{"formula": "antifluorite K2Se", "xc": "GGA-PBE", "isotropic shear modulus μ (Hill approximation) [GPa]": 8.58, "VRH-averaged elastic modulus E [GPa]": 21.89, "second-order elastic constant C11 [GPa]": 29.42, "second-order elastic constant C12 [GPa]": 9.69, "second-order elastic constant C44 [GPa]": 7.76}
{"formula": "zinc-blende SiC", "xc": "GGA-PBE", "isotropic shear modulus μ (Hill approximation) [GPa]": 187.0, "VRH-averaged elastic modulus E [GPa]": 433.7, "second-order elastic constant C11 [GPa]": 383.7, "second-order elastic constant C12 [GPa]": 126.8, "second-order elastic constant C44 [GPa]": 240.6, "Voigt-Reuss-Hill Poisson ratio ν_VRH": 0.160, "experiment": "shear modulus = 192 GPa (zinc blende (3C, beta), quoted earlier experiment), Young's modulus = 400 GPa (β, ceramic), C11 = 390 GPa (cubic), C12 = 142 GPa (cubic), C44 = 256 GPa (zinc blende (3C, beta), quoted earlier experiment), Poisson's ratio = 0.17 (3C, 298 K, isotropic aggregate average from single-crystal elastic constants)"}